Comparing methods with experiment: lattice constant a

K2O (Fm-3m): calculated: LDA 6.182 Å | lab: 6.449 Å (antifluorite); 6.45 Å (anti-fluorite, 298 K); 6.436 Å (anti-fluorite, 298 K)
hexagonal CsFeF3 (P63/mmc): calculated: PBE+U 6.304 Å | lab: 6.158 Å (hexagonal perovskite)
RbFe2As2 (I4/mmm): calculated: PBEsol 3.693 Å; r2SCAN 3.637 Å | lab: 3.871 Å (tetragonal ThCr2Si2 type, 300 K, powder X-ray diffraction)
HoFe2B2 (I4/mmm): calculated: PBEsol 3.554 Å | lab: 3.527 Å (ThCr2Si2 type, 298 K)